First-principles data

Zr3S2Se4 (#156) by GW (G₀W₀@r²SCAN) -> theoretical E_g 1.17 eV
Pb2SnI6 (#166) by HSE06 -> theoretical E_g^dir 2.644 eV
cubic BAs (F-43m), +3% uniaxial strain along [001] by PBEsol -> theoretical E_g 0.83 eV [measured: unstrained BAs (cubic (zinc blende), F-43m): band gap 1.82 eV (single crystal, 300 K, UV-visible absorption)]
Zn2GeSiN4 (#82), biaxial ε_∥ = -1%, (001) plane by r2SCAN -> theoretical E_g^dir 3.103 eV